compound & symmetry & theory & volume per atom [Å3/atom] & expt. \\
\hline
Ruddlesden-Popper distrontium titanate & - & rigid-ion Morse (force field) & 13.8 & volume = 13.58 Å³/atom (diffraction) \\
Co$_5$Ni$_7$B$_4$ & P1 & PET-OMat-S (machine-learned potential) & 9.2 & - \\
Nb$_8$BC$_3$ & C2/m & MACE-MPA-0 (machine-learned potential) & 14.2 & - \\
Ba$_3$Cd$_4$Au$_4$ & Immm & DFT-PBEsol & 26.2 & - \\
TiNbNi2Si4 & P4mm & DFT-PBEsol & 13.3 & - \\
Ag$_7$Au$_2$ & C2/m & r2SCAN+SOC & 17.3 & - \\
ThNp$_3$O$_4$Se$_4$ & I4mm & DFT-PBEsol & 17.3 & - \\
AuAlSeS & Cm & DFT-HSE06 & 21.2 & - \\
HfZr3Se6 & R3 & DFT-PBEsol & 22.6 & - \\
Pd$_2$ZnIn$_2$ & P4/mbm & DFT-PBEsol & 17.7 & - \\
Ta$_2$Nb$_3$Pt & Cmmm & DFT-PBEsol & 17.0 & - \\
NaLiC$_2$N$_2$ & Pmc2$_1$ & DFT-r2SCAN & 21.3 & - \\